r2SCAN+rVV10 run on YCaAsSe (R3m) (remark: without LO-TO splitting) finished: top zone-centre optical mode = 236 cm-1
r2SCAN+U run on stibivanite (VSb2O5) (C2/c) (remark: without LO-TO splitting) finished: top zone-centre optical mode = 1015 cm-1
r²SCAN run on barium hexafluoropalladate(IV) (R-3m) (remark: has imaginary modes; without LO-TO splitting) finished: top zone-centre optical mode = 578 cm-1
r²SCAN run on Bi4AgF13 (I-4) (remark: without LO-TO splitting) finished: top zone-centre optical mode = 456 cm-1
r2SCAN+U run on MnCs3O3 (P-1) (remark: without LO-TO splitting) finished: top zone-centre optical mode = 601 cm-1
r²SCAN run on ZnP2N4 (R-3) (remark: without LO-TO splitting) finished: top zone-centre optical mode = 1202 cm-1
r²SCAN run on Pr3WO9B (P6_3) (remark: without LO-TO splitting) finished: top zone-centre optical mode = 1307 cm-1
r²SCAN run on BiB3F12 (P6_3/m) (remark: without LO-TO splitting) finished: top zone-centre optical mode = 1334 cm-1
r2SCAN+rVV10 run on SnSrOTe (Pnma) (remark: without LO-TO splitting) finished: top zone-centre optical mode = 574 cm-1
r2SCAN+U run on NbTiCrO6 (P4_2nm) (remark: has imaginary modes; without LO-TO splitting) finished: top zone-centre optical mode = 826 cm-1
r2SCAN+rVV10 run on Tl2ZnI4 (P21) (remark: without LO-TO splitting) finished: top zone-centre optical mode = 182 cm-1
r2SCAN+rVV10 run on AgGaSe2 (P-4m2) (remark: without LO-TO splitting) finished: top zone-centre optical mode = 271 cm-1; vs experiment: AgGaSe2 (I-42d): highest zone-centre phonon = 254.8 cm⁻¹ (Raman scattering)
r²SCAN run on NiSrN3 (C2/m) (remark: without LO-TO splitting) finished: top zone-centre optical mode = 2011 cm-1
r2SCAN+U run on cobaltous carbonate (Pnma) (remark: without LO-TO splitting) finished: top zone-centre optical mode = 1531 cm-1
r²SCAN run on YBO2Se (Cmc2_1) (remark: without LO-TO splitting) finished: top zone-centre optical mode = 1497 cm-1
r²SCAN run on MgAs4 (P4_12_12) (remark: without LO-TO splitting) finished: top zone-centre optical mode = 288 cm-1
r2SCAN+rVV10 run on AuBiSeS (R3m) (remark: without LO-TO splitting) finished: top zone-centre optical mode = 378 cm-1
r2SCAN+rVV10 run on PbTlPS4 (Pnma) (remark: has imaginary modes; without LO-TO splitting) finished: top zone-centre optical mode = 558 cm-1
r2SCAN+U+rVV10 run on VW2Se2S4 (P3m1) (remark: without LO-TO splitting) finished: top zone-centre optical mode = 434 cm-1
r²SCAN run on AgAsSeO6 (P312) (remark: without LO-TO splitting) finished: top zone-centre optical mode = 722 cm-1
r2SCAN+rVV10 run on LiC3O3N3H3Cl (R3m) (remark: without LO-TO splitting) finished: top zone-centre optical mode = 3200 cm-1
r²SCAN run on ErRu2Ge2 (I4/mmm) (remark: without LO-TO splitting) finished: top zone-centre optical mode = 297 cm-1
r2SCAN+rVV10 run on MgBiO2F (P4mm) (remark: without LO-TO splitting) finished: top zone-centre optical mode = 593 cm-1
r²SCAN run on Ba3MoO6 (P21/c) (remark: without LO-TO splitting) finished: top zone-centre optical mode = 754 cm-1